Calculated properties

At the PBEsol level, CdZnC4N4S4 in I-4 (under biaxial strain of +2.4% in the (001) plane) shows a volume of 20.4 Å³/atom.
Experimentally, unstrained Cu3Au (Pm-3m) has a C44 of 66.3 GPa (single crystal) and a Debye temperature of 285 K (calorimetric, ordered). At the AM05 level, L12-ordered Cu3Au (at the lattice parameters of Co3Au) shows an elastic constant C44 of 117.9 GPa, a Poisson's ratio (Hill average) of 0.367, a longitudinal speed of sound in a polycrystal of 4.826 km/s, a transverse speed of sound in a polycrystal of 2.210 km/s and an elastic Debye temperature of 323.5 K.
According to PBEsol, In2AlAsSb2 in F222 (+3% biaxial strain in (001), no Poisson relaxation) has a mean distance to the nearest neighbour of 2.852 Å, a shortest distance from Al to its first shell of neighbours of 2.842 Å and a longest distance from Al to its first shell of neighbours of 3.171 Å.
According to HSE06@PBE, InGaAl2AsP2Sb in Pm has a computed smallest direct gap of 0.942 eV.
According to AM05, KBaI2Br in P4/mmm has an elastic constant C33 of 38.66 GPa, an elastic constant C44 of 1.28 GPa and a Poisson's ratio (Hill average) of 0.346.
According to PBE, W5Mo2C7 in Cm (uniaxial [001] strain of +3.6%) has a volume of 10.7 Å³/atom.
At the optB88-vdW level, GaAlN2 in P3m1 shows a computed band gap of 2.96 eV.
According to PET-OMat-S (machine-learned potential), TaNbC2 in P-6m2 (under biaxial strain of +0.75% in the (10-10) plane) has a volume of 11.8 Å³/atom.
Experimentally, LiLa2TaO6 (P21/c) has a = 5.621, b = 5.776 Å (powder X-ray diffraction, on the paper's own axes). At the PBEsol level, double perovskite LiLa2TaO6 (under biaxial strain of -2% in the (001) plane) shows a lattice constant a of 5.473 Å, a lattice constant b of 5.644 Å, a lattice constant c of 9.714 Å, a density of 7.493 g/cm³, a mean distance to the nearest neighbour of 2.067 Å and a shortest distance from O to its first shell of neighbours of 1.976 Å.
At the PBE level, B20 CoSi in P213 (+1% biaxial strain in the (001) plane) shows a lowest optical phonon at the zone centre (negative if imaginary) of 179.2 cm⁻¹.
At the PBE level, ScGe2TaO6 in P4/mmm (remark: doubtful: it includes the strain energy of another functional's geometry) shows a formation energy of -1.98 eV/atom.
At the SevenNet-l3i5 (machine-learned potential) level, Nb2O5 in Cmmm (uniaxial [100] strain of +2.4%) shows an energy relative to the unstrained cell of 4.832 meV/atom and a uniaxial stress, positive in tension of 4.564 GPa.
At the r2SCAN level, BaCuRuAs2 in I-4m2 (+1.5% biaxial strain in the (001) plane) shows a lattice constant a of 4.158 Å, a lattice constant c of 12.51 Å, a density of 6.939 g/cm³, a mean distance to the nearest neighbour of 2.646 Å, a shortest distance from Ru to its first shell of neighbours of 2.439 Å and a longest distance from Ru to its first shell of neighbours of 2.439 Å.
At the rev-vdW-DF2 level, MoReS2Se2 in P-6m2 (under biaxial strain of +0.5% in the (0001) plane) shows a computed band gap of 0.00 eV.
At the MACE-MPA-0 (machine-learned potential) level, HfSi3C2Ge2 in P3m1 shows a lowest optical phonon at the zone centre (negative if imaginary) of 18.35 cm⁻¹.
At the PBEsol level, InGa3AlNAs4 in Cm shows a density of states within about 0.2 eV of the Fermi level of 0.045 states/eV per atom.
At the PET-MAD-S 1.6 (machine-learned potential) level, SrIrCd4 in Pmma shows a formation energy of -0.20 eV/atom.
At the PBEsol level, cubic CsPbBr3 in Pm-3m shows a computed smallest direct gap of 1.692 eV.
Experiment gives Al0.5In0.5N (alloy, wurtzite, P63mc) an optical gap of 2.56 eV (film, sputtered on sapphire, degenerate n-type 10^20-10^21 cm-3, Burstein-Moss shifted). According to HSE06@PBE, InAlN2 in Pmc21 has a computed smallest direct gap of 2.490 eV.
According to PBEsol, NaGaF4 in Cmcm has a mean electron effective mass of 0.67 m_e.
At the PBE level, TiBrCl in F-43m shows a computed band gap of 0.93 eV.
At the LDA (VWN) level, Sr2FeH6 in Fm-3m shows a computed band gap of 1.06 eV.
According to PET-MAD-S 1.6 (machine-learned potential), Mg2Cd4BeSe7 in R3m (remark: without LO-TO splitting) has a highest zone-center phonon frequency of 534 cm-1.
According to PBE, InAlNSb in R3m has a density of 5.175 g/cm³, a mean distance to the nearest neighbour of 2.175 Å, a lattice constant a of 3.937 Å, a lattice constant c of 19.90 Å and a mean distance from the Al site to its first shell of neighbours of 1.866 Å.
According to LDA, CuPt-ordered In2AsSb (under biaxial strain of +1.6% in the (11-20) plane) (remark: doubtful) has a density of states within about 0.2 eV of the Fermi level of 0.033 states/eV per atom.
At the optB88-vdW level, Co4ZnGe3 in R3 shows a net magnetic moment of 0.25 μB/atom.
According to PBE, CsPbIClBr in Pmmm has a computed smallest direct gap of 1.603 eV.
According to rev-vdW-DF2, Ge8SSe7 in Pm (+2.4% shear deformation between [010] and [100]) has a mean distance to the nearest neighbour of 2.565 Å, a shortest distance from S to its first shell of neighbours of 2.442 Å and a longest distance from S to its first shell of neighbours of 2.517 Å.
According to PBEsol, Pt2NiCuAl5 in P3m1 (pressurized to 3 GPa) has a volume of 15.8 Å³/atom.
According to SevenNet-0 (machine-learned potential), LaRuSi in P4/nmm (-4.5% biaxial strain in the (001) plane, other dimensions held) has an energy relative to the unstrained cell of 54.14 meV/atom and a mean in-plane stress, positive in tension of -9.736 GPa.
At the PBE level, Y3AlO6 in Cm shows a formation energy of -3.28 eV/atom.
According to PBEsol+D3, Ag5CuSn2 in Pmm2 (+1% uniaxial deformation along [010], cell otherwise fixed) has a density of states within about 0.2 eV of the Fermi level of 0.281 states/eV per atom.